Computed values

1. cubic PbHfO3 (Pm-3m, #221): HSE calculated minimum direct band gap 3.476 eV; vs measured: PbHfO3 (perovskite, Pbam): band gap 3.4 eV (optical measurement)